Calculated properties

rVV10 predicts that C6H18SSi2 in C2/c, #15 (pressurized to 8 GPa) has a volume of 7.2 Å³ per atom. As measured, C6H18SSi2 (C2/c) at ambient pressure has a volume of 10.43 Å³/atom (100 K, diffraction).
r²SCAN gives SrMg2Cd6 in Immm a density of 6.186 g/cm³, a mean distance to the nearest neighbour of 2.957 Å, a lattice constant a of 3.516 Å, a lattice constant b of 8.450 Å, a lattice constant c of 14.65 Å and a mean distance from the Cd site to its first shell of neighbours of 3.036 Å.
r²SCAN gives Al3GaN3P in P1, #1 a density of 3.670 g/cm³, a mean distance to the nearest neighbour of 1.960 Å, a lattice constant a of 6.260 Å, a lattice constant b of 6.263 Å and a lattice constant c of 6.648 Å.
GGA-PBEsol gives CrNi3S4 in P-43m, #215 a lattice constant a of 5.127 Å, a density of 4.389 g/cm³ and a mean distance to the nearest neighbour of 2.161 Å.
r2SCAN+D3(BJ)-ATM gives SnSrZn in P-6m2, #187 a volume of 28.1 Å³ per atom.
WC gives Co2NiTi in P4/mmm, #123 a density of states within about 0.2 eV of the Fermi level of 1.009 states/eV per atom, a mean Fermi velocity of 2.330 10⁵ m/s, a spin polarisation near the Fermi level of -38.87 % and a largest spin moment on one atom of 0.818 μB.
GGA-PBEsol gives Hg2Pb3SSe4 in R3m, #160 a volume of 25.5 Å³ per atom.
r²SCAN predicts that BaHf4O9 in Pmmn (remark: doubtful: two programs disagree under PBEsol) has a formation energy of -3.78 eV per atom.